Ge4MoZr [Cmmm, #65] was studied in HSE06, where its electronic density of states near the Fermi level (within about 0.2 eV) equals 0.312 states/eV per atom.

Within LDA, AgCu5 [F-43m, #216] is found to have an electronic density of states near the Fermi level (within about 0.2 eV) of 0.309 states/eV per atom.

Within HSE06, GaInNAs [Pmn21] (-2% biaxial strain in the (001) plane) is found to have an electronic density of states near the Fermi level (within about 0.2 eV) of 0.011 states/eV per atom, a strain energy of 6.547 meV/atom and a mean biaxial stress (tension positive) of -2.867 GPa.

La2Ag3AuSi4 [C222] was studied in r2SCAN, where its electronic density of states near the Fermi level (within about 0.2 eV) equals 0.240 states/eV per atom.

Within LDA, NZn2 [Pnnm, #58] is found to have an electronic density of states near the Fermi level (within about 0.2 eV) of 0.347 states/eV per atom.

Within r2SCAN, Ag4PdYb [F-43m, #216] (with the lattice vectors of YbPdCu4) (remark: doubtful) is found to have an electronic density of states near the Fermi level (within about 0.2 eV) of 0.574 states/eV per atom.

Within AM05, AlNbTa [I4mm, #107] is found to have an electronic density of states near the Fermi level (within about 0.2 eV) of 1.037 states/eV per atom and an average band velocity magnitude at E_F of 2.801 10⁵ m/s.

Within PBEsol, Y2CuIn [Fm-3m] is found to have an electronic density of states near the Fermi level (within about 0.2 eV) of 0.879 states/eV per atom, an average band velocity magnitude at E_F of 2.176 10⁵ m/s, a modulus of rigidity (Hill average) of 29.68 GPa, an isotropic Young's modulus in the Voigt–Reuss–Hill (VRH) scheme of 77.98 GPa, an elastic stiffness c11 of 96.96 GPa and an elastic stiffness c12 of 56.13 GPa.

Within PBEsol+SOC, F4Tl2V [I4/mmm, #139] (+2.4% equibiaxial strain in (001)) is found to have an electronic density of states near the Fermi level (within about 0.2 eV) of 0.421 states/eV per atom, a largest on-site spin moment of 2.524 Bohr magnetons and a maximum absolute local orbital moment of 0.044 Bohr magnetons.

Al2Fe3Sn [P-3m1, #164] was studied in LDA (VWN), where its electronic density of states near the Fermi level (within about 0.2 eV) equals 1.056 states/eV per atom, its spin polarization near the Fermi level equals -45.84 % and its largest on-site spin moment equals 0.403 Bohr magnetons.

AlMo2N4W [P3m1, #156] was studied in r2SCAN+SOC, where its electronic density of states near the Fermi level (within about 0.2 eV) equals 0.581 states/eV per atom.

Within WC, AlNZr2 [R-3m, #166] is found to have an electronic density of states near the Fermi level (within about 0.2 eV) of 0.373 states/eV per atom and an average band velocity magnitude at E_F of 4.545 10⁵ m/s.

Hf3VC4 [Pm-3m] was studied in r2SCAN, where its electronic density of states near the Fermi level (within about 0.2 eV) equals 0.298 states/eV per atom.

Within rVV10, CNS2Y4 [P2/m, #10] is found to have an electronic density of states near the Fermi level (within about 0.2 eV) of 0.226 states/eV per atom.

Al2CoCu [Pmc2_1, #26] was studied in PBEsol, where its electronic density of states near the Fermi level (within about 0.2 eV) equals 0.434 states/eV per atom, its modulus of rigidity (Hill average) equals 59.06 GPa, its isotropic Young's modulus in the Voigt–Reuss–Hill (VRH) scheme equals 156.0 GPa, its ν (Hill average) equals 0.321, its polycrystalline longitudinal sound velocity equals 6.134 km/s and its shear sound speed (polycrystalline) equals 3.151 km/s.

C2GaInMn6 [Fm-3m, #225] was studied in r2SCAN, where its electronic density of states near the Fermi level (within about 0.2 eV) equals 0.423 states/eV per atom, its spin polarization near the Fermi level equals -44.59 % and its largest on-site spin moment equals 3.197 Bohr magnetons.

Within v2-sregTM, AgAl2NiRu [I4mm, #107] is found to have an electronic density of states near the Fermi level (within about 0.2 eV) of 0.389 states/eV per atom.

Within BLYP, V3Ni2 [I4/mmm] (-1% uniaxial strain along [001]) is found to have an electronic density of states near the Fermi level (within about 0.2 eV) of 1.038 states/eV per atom, a strain energy of 1.109 meV/atom and a uniaxial stress (tension positive) of -2.461 GPa.

BaLaPt4 [F-43m, #216] was studied in r2SCAN+SOC, where its electronic density of states near the Fermi level (within about 0.2 eV) equals 0.671 states/eV per atom.

Within HSE06, Sn4Te5 [I4/m, #87] is found to have an electronic density of states near the Fermi level (within about 0.2 eV) of 0.519 states/eV per atom, a modulus of rigidity (Hill average) of 11.61 GPa, an isotropic Young's modulus in the Voigt–Reuss–Hill (VRH) scheme of 31.30 GPa, an elastic stiffness c11 of 58.05 GPa, an elastic stiffness c12 of 15.64 GPa and an elastic stiffness c13 of 23.47 GPa.

Within TM, TaTi2Ru [P4/mmm] is found to have an electronic density of states near the Fermi level (within about 0.2 eV) of 0.908 states/eV per atom and an average band velocity magnitude at E_F of 3.811 10⁵ m/s.

CaRuSe6Sr2 [I4/m, #87] was studied in PBEsol+SOC, where its electronic density of states near the Fermi level (within about 0.2 eV) equals 0.556 states/eV per atom.

Within rev-vdW-DF2, Pd5PtTa4 [Cmmm, #65] is found to have an electronic density of states near the Fermi level (within about 0.2 eV) of 0.672 states/eV per atom.

AgO2Pd [Pmmm, #47] was studied in OFR2, where its electronic density of states near the Fermi level (within about 0.2 eV) equals 0.424 states/eV per atom and its average band velocity magnitude at E_F equals 3.291 10⁵ m/s.

Within LDA, AgAl2YZn [I4mm, #107] is found to have an electronic density of states near the Fermi level (within about 0.2 eV) of 0.418 states/eV per atom.

TaIr5 [Cmmm] was studied in HSE06, where its electronic density of states near the Fermi level (within about 0.2 eV) equals 0.387 states/eV per atom.

Within r2SCAN, zirconium sulfocarbide MAX phase [P6_3/mmc, #194] (+3% equibiaxial strain in (10-10)) is found to have an electronic density of states near the Fermi level (within about 0.2 eV) of 0.207 states/eV per atom, a strain energy of 29.96 meV/atom and a mean biaxial stress (tension positive) of 9.889 GPa.

Within PBEsol+D3, Cu2Al [C2/m] is found to have an electronic density of states near the Fermi level (within about 0.2 eV) of 0.250 states/eV per atom.

face-centered cubic platinum (+2% [111] uniaxial strain) was studied in r2SCAN, where its electronic density of states near the Fermi level (within about 0.2 eV) equals 1.726 states/eV per atom, its average band velocity magnitude at E_F equals 4.317 10⁵ m/s, its orientationally averaged unscreened plasma frequency equals 8.950 eV, its in-plane Drude plasma frequency equals 9.172 eV, its Drude plasma frequency for light polarized along c equals 8.488 eV and its product of resistivity and electron mean free path, averaged over directions equals 3.643 10⁻¹⁶ Ω m². Experimentally, unstrained Pt (Fm-3m) has a plasma energy of 6.6 eV (300 K, infrared Drude fit) and a plasma energy of 5.15 eV (Drude fit by eye to infrared optical constants).

Within LDA, Au3Pt2Sr [P6/mmm, #191] is found to have an electronic density of states near the Fermi level (within about 0.2 eV) of 0.449 states/eV per atom.

Within v2-sregTM, BeAg2GeTe4 [I-42m] (on the lattice of BeAg2SnTe4) is found to have an electronic density of states near the Fermi level (within about 0.2 eV) of 0.211 states/eV per atom.

Within rev-vdW-DF2, PdTe2 (palladium ditelluride) [P-3m1, #164] (-2% [11-20] uniaxial strain) is found to have an electronic density of states near the Fermi level (within about 0.2 eV) of 0.518 states/eV per atom, an average band velocity magnitude at E_F of 6.305 10⁵ m/s, a strain energy of 2.397 meV/atom and a uniaxial stress (tension positive) of -1.468 GPa.